First-principles data

With r2SCAN+D3(BJ), we obtain for triclinic As1 Br1 Cl2 in P1 (at 2 GPa) (remark: without LO-TO splitting) a highest phonon wavenumber at q = 0 (without LO–TO splitting) of 349 cm-1. With PET-OMat-S (machine-learned potential), we obtain for rhombohedral Cd3 Hg1 S2 Se2 in R3m (+2.25% shear strain between [0001] and [11-20]) (remark: without LO-TO splitting) a highest phonon wavenumber at q = 0 (without LO–TO splitting) of 262 cm-1. Calculations on BC8 Si (+1.5% uniaxial strain along [001]) with MACE-MPA-0 (machine-learned potential) (remark: without LO-TO splitting) yield a highest phonon wavenumber at q = 0 (without LO–TO splitting) of 317 cm-1. Experimentally, unstrained Si (diamond cubic, Fd-3m) has a highest zone-centre phonon of 520 cm⁻¹ (single crystal, micro-Raman). Calculations on Sr2ZnSi in Amm2 with HSEsol (remark: without LO-TO splitting) yield a highest phonon wavenumber at q = 0 (without LO–TO splitting) of 259 cm-1. Calculations on tetragonal Si7 Sn1 in P-4m2 (+2.4% biaxial strain in the (001) plane) with PBEsol (remark: without LO-TO splitting) yield a highest phonon wavenumber at q = 0 (without LO–TO splitting) of 458 cm-1. Calculations on cubic Mn1 Pt1 Rh1 Sc1 in F-43m with r2SCAN (remark: without LO-TO splitting) yield a highest phonon wavenumber at q = 0 (without LO–TO splitting) of 251 cm-1. With PET-OMat-S (machine-learned potential), we obtain for TaHfMo2P4 in Amm2 (remark: without LO-TO splitting) a highest phonon wavenumber at q = 0 (without LO–TO splitting) of 408 cm-1. Calculations on orthorhombic Ag3 P1 Se4 in Pmn21 with PBEsol (remark: without LO-TO splitting) yield a highest phonon wavenumber at q = 0 (without LO–TO splitting) of 406 cm-1. With r2SCAN+D3(BJ)-ATM, we obtain for Ba2AlTaO6 in Fm-3m (at 8 GPa) (remark: without LO-TO splitting) a highest phonon wavenumber at q = 0 (without LO–TO splitting) of 832 cm-1. With HSE06, we obtain for orthorhombic Cd1 P1 Sb1 Sr2 in Cmc21 (remark: without LO-TO splitting) a highest phonon wavenumber at q = 0 (without LO–TO splitting) of 233 cm-1. With PBEsol, we obtain for cubic Al2 La6 O1 in Fm-3m (remark: without LO-TO splitting) a highest phonon wavenumber at q = 0 (without LO–TO splitting) of 277 cm-1. With PET-OMat-S (machine-learned potential), we obtain for tetragonal Co2 La1 Pb1 Si1 in I4mm (remark: without LO-TO splitting) a highest phonon wavenumber at q = 0 (without LO–TO splitting) of 389 cm-1. Calculations on monoclinic As3 Ga2 In3 P2 in C2 (on the lattice of In3Ga2P2Sb3) with r2SCAN (remark: without LO-TO splitting) yield a highest phonon wavenumber at q = 0 (without LO–TO splitting) of 282 cm-1. With r2SCAN, we obtain for triclinic Ag1 Hg1 Li1 Se3 Si1 Te1 in P1 (remark: without LO-TO splitting) a highest phonon wavenumber at q = 0 (without LO–TO splitting) of 413 cm-1. With SevenNet-l3i5 (machine-learned potential), we obtain for tetragonal Al3 Co4 W1 in I4/mmm (on the lattice of WRu4Al3) (remark: without LO-TO splitting) a highest phonon wavenumber at q = 0 (without LO–TO splitting) of 241 cm-1. Calculations on rhombohedral In4 P3 Sb1 in R3m with PBEsol (remark: without LO-TO splitting) yield a highest phonon wavenumber at q = 0 (without LO–TO splitting) of 315 cm-1. With HSE12, we obtain for tetragonal Ag2 B1 C2 in I4/mmm (remark: without LO-TO splitting) a highest phonon wavenumber at q = 0 (without LO–TO splitting) of 1482 cm-1. Calculations on Ag2HfP2 in P-3m1 with LDA (remark: without LO-TO splitting) yield a highest phonon wavenumber at q = 0 (without LO–TO splitting) of 307 cm-1. Calculations on orthorhombic Be4 Ti1 Zr1 in Immm with HISS (remark: without LO-TO splitting) yield a highest phonon wavenumber at q = 0 (without LO–TO splitting) of 639 cm-1. With MACE-MPA-0 (machine-learned potential), we obtain for TiSe2 in Pbca (remark: without LO-TO splitting) a highest phonon wavenumber at q = 0 (without LO–TO splitting) of 220 cm-1. Calculations on Hg4CdSe2Te3 in Imm2 (-0.5% biaxial strain in the (010) plane) with PET-OMat-S (machine-learned potential) (remark: without LO-TO splitting) yield a highest phonon wavenumber at q = 0 (without LO–TO splitting) of 158 cm-1. Calculations on orthorhombic Pt2 Ta1 in Immm (+3.6% shear strain between [100] and [010]) with r2SCAN (remark: without LO-TO splitting) yield a highest phonon wavenumber at q = 0 (without LO–TO splitting) of 172 cm-1. Calculations on galena (PbS) in Fm-3m with r2SCAN+rVV10 (remark: without LO-TO splitting) yield a highest phonon wavenumber at q = 0 (without LO–TO splitting) of 62 cm-1. Experimentally, PbS (Fm-3m) has a highest zone-centre phonon of 65 cm⁻¹ (at 300 K). With HSE06, we obtain for Tl2Na2TiTe4 in C222 (on the lattice of Cs2Na2TiTe4) (remark: without LO-TO splitting) a highest phonon wavenumber at q = 0 (without LO–TO splitting) of 292 cm-1. Calculations on Ge5Si3 in Pm (+2.4% biaxial strain in the (001) plane) with PBEsol (remark: without LO-TO splitting) yield a highest phonon wavenumber at q = 0 (without LO–TO splitting) of 385 cm-1. Calculations on SiSe2 in Ibam (at 6 GPa) with LDA (remark: without LO-TO splitting) yield a highest phonon wavenumber at q = 0 (without LO–TO splitting) of 512 cm-1. Experiment gives SiSe2 (bulk chain structure of edge-sharing tetrahedra, Ibam) at ambient pressure a highest zone-centre phonon of 515 cm⁻¹ (Raman). Calculations on cubic Mo2 Ti1 in Fd-3m with BLYP (remark: without LO-TO splitting) yield a highest phonon wavenumber at q = 0 (without LO–TO splitting) of 341 cm-1. With PET-OMat-S (machine-learned potential), we obtain for Pb3SnSe3Te in R3m (-1% biaxial strain in the (0001) plane) (remark: without LO-TO splitting) a highest phonon wavenumber at q = 0 (without LO–TO splitting) of 152 cm-1. Calculations on tetragonal Ag2 Pb1 Te4 Zn1 in I-42m with r2SCAN (remark: without LO-TO splitting) yield a highest phonon wavenumber at q = 0 (without LO–TO splitting) of 177 cm-1. Calculations on tetragonal Ag1 Ni1 Te1 in P4/nmm with PBEsol (remark: without LO-TO splitting) yield a highest phonon wavenumber at q = 0 (without LO–TO splitting) of 188 cm-1. With r2SCAN, we obtain for hexagonal Ba1 Cu1 Sn1 in P-6m2 (remark: without LO-TO splitting) a highest phonon wavenumber at q = 0 (without LO–TO splitting) of 184 cm-1. Calculations on tetragonal Al1 Nb1 Pt2 in P4/mmm with HSE06 (remark: without LO-TO splitting) yield a highest phonon wavenumber at q = 0 (without LO–TO splitting) of 340 cm-1.